Simulation summary

PBE predicts that rock-salt HfN in Fm-3m (-3% uniaxial strain along [001]) has a volume of 11.4 Å^3/atom. In the lab, unstrained HfN (Fm-3m) shows a volume of 11.53 Å³/atom (diffraction).
PBEsol gives a 2D form of SnHfS2Se2 (+0.8% biaxial strain in its plane) a vacuum work function of 6.16 eV.
AM05 gives Ta3LaSr3O12 in R3m a formation energy of -3.19 eV per atom.
LDA gives B12PbSi in P4/mmm (remark: doubtful) an electron effective mass of 0.30 m_e.
PBE predicts that L12 InPt3 (+1.6% biaxial strain in the (111) plane) has a volume of 17.0 Å^3/atom. Experimentally, unstrained InPt3 (Pm-3m) has a volume of 15.86 Å³/atom (diffraction).
PBE predicts that TiSiO4 in Cc has a formation energy of -2.90 eV per atom.
PET-MAD-S 1.6 (machine-learned potential) predicts that Ta5Ti3C4 in P3m1 (-0.5% uniaxial strain along [0001]) has a volume of 13.3 Å^3/atom.
SevenNet-l3i5 (machine-learned potential) gives KLaNb2O6 in P4/mmm a VRH shear modulus G of 66.37 GPa, a Hill-averaged Young's modulus of 175.8 GPa, a νH of 0.325, an isotropic aggregate VP of 6.754 km/s, a S-wave velocity of the polycrystalline material of 3.442 km/s and an elastic Debye temperature θD of 480.7 K.
PBE gives V6PtSi in Pm-3 (-2.25% biaxial strain in the (001) plane) a volume of 13.1 Å^3/atom.
PBE predicts that cubic TaN (remark: doubtful) has a density of states at the Fermi level of 0.368 states/eV per atom.
PBE predicts that GeSi6C7 in I-4m2 (-3% biaxial strain in the (100) plane, other dimensions held) has a nearest-neighbor distance averaged over all atoms of 1.858 Å, a shortest center-to-vertex distance in the Ge coordination polyhedron of 1.920 Å and a maximum first-shell bond length around germanium of 1.935 Å.
LAK gives alpha-V2O5 in Pmmn a computed band-gap energy of 2.30 eV. As measured, it has a band gap of 2.24 eV (single crystal).